First-principles data

Compound & Symmetry & System & Method & Remark & Result & experiment \\
\hline
B2 CsI & - & - & AM05 & - & calculated smallest direct gap 3.925 eV & band gap = 6.2 eV \\
ordered Na$_{0.25}$Li$_{0.75}$Cl & Pm$\bar{3}$m, cubic & - & r2SCAN meta-GGA & - & mass per unit volume 2.133 g/cc; avg. NN distance r$_{NN}$ 2.624 Å; a 5.248 Å; average nearest-neighbor distance around Na (CN = 6) 2.624 Å; average nearest-neighbor distance around Li (CN = 6) 2.624 Å & - \\
hexagonal close-packed Mg & - & +1.5% biaxial strain in the (10-10) plane & DFT (PBEsol) & - & lowest ω$_{opt}$(Γ) (< 0 if imaginary) 117.5 cm⁻¹; λ$_{ep}$ 0.249; electronic mean free path at T = 300 K 25.78 nm & unstrained Mg (P63/mmc): electron–phonon coupling constant = 0.35 (recommended thermodynamic lambda) \\
β-cristobalite O$_{2}$Si & I$\bar{4}$2d, tetragonal & +2% uniaxial strain along [001] & non-SCC DFTB (tight binding) & - & E$_{strain}$ 1.521 meV/atom; uniaxial tensile stress (negative in compression) 1.786 GPa & - \\
AlBN$_{2}$ & P$\bar{4}$m2, tetragonal & +1.5% shear strain between [001] and [100] & DFT-LDA & - & electron effective mass m* 0.42 m_0 & - \\
F$_{3}$LiZn & Pm$\bar{3}$m, cubic & - & DFT (PBEsol) & - & mass per unit volume 3.440 g/cc; avg. NN distance r$_{NN}$ 2.148 Å; a 3.967 Å; avg. NN distance at the Li site (12 neighbors) 2.805 Å & - \\
B1 LuS & - & - & PBEsol+D3(BJ) & - & density of states N(E) averaged over approximately E$_{F}$ ± 0.2 eV 0.389 states/eV per atom; average electron speed at the Fermi level 9.983 10⁵ m/s; G$_{Hill}$ 56.25 GPa; polycrystalline Young's modulus (Hill) 146.3 GPa; single-crystal elastic constant C11 329.5 GPa; single-crystal elastic constant C12 18.40 GPa & - \\
ordered Ta$_{0.75}$Nb$_{0.25}$ & Fm$\bar{3}$m, cubic & - & PET-OMAD-S (machine-learned potential) & - & G$_{Hill}$ 22.97 GPa; polycrystalline Young's modulus (Hill) 65.93 GPa; maximum zone-centre vibrational frequency of the computational cell 183.1 cm⁻¹; enthalpy of mixing ΔH$_{mix}$ with respect to pure Im$\bar{3}$m niobium and Im$\bar{3}$m tantalum 3.872 meV/atom; VRH Poisson's ratio 0.435; polycrystalline longitudinal sound velocity 3.650 km/s & - \\
K2MgI4 & I4/mmm & - & PET-MAD-S 1.6 (machine-learned potential) & - & formation energy from the elements -1.6 eV atom⁻¹ & - \\
ZnO & F-43m & - & MACE-MPA-0 (machine-learned potential) & - & average volume per atom 12 Å^3/atom & ZnO (P63mc): volume = 11.90 Å³/atom (298 K, diffraction) \\
COTaV & P$\bar{6}$m2, hexagonal & - & DFT (PBEsol) & - & average volume per atom 12 Å^3/atom & - \\
fcc Ca & Fm$\bar{3}$m, cubic & - & DFT (PBEsol) & - & K$_{0}$ 18 GPa & bulk modulus = 18.263 GPa (298 K, isothermal) \\
CSTi$_{2}$ & P6$_{3}$/mmc, hexagonal & - & r2SCAN meta-GGA & - & density of states N(E) averaged over approximately E$_{F}$ ± 0.2 eV 0.258 states/eV per atom & - \\
C$_{4}$NbTa$_{2}$V & P4/mmm, tetragonal & on the lattice of HfTa2VC4 & r2SCAN meta-GGA & - & density of states N(E) averaged over approximately E$_{F}$ ± 0.2 eV 0.455 states/eV per atom & - \\
zinc-blende AlSb & - & +1.5% uniaxial strain along [111] & PBE+D3(BJ) & doubtful & electron effective mass m* 0.33 m_0 & unstrained AlSb (zincblende, F-43m): electron mass = 0.39 m_e (X minimum) \\
rock-salt MgS & Fm-3m & - & PBEsol on HSE06 bands with spin–orbit coupling & - & directionally averaged electron mobility at 300 K 140.1 cm2/V·s & - \\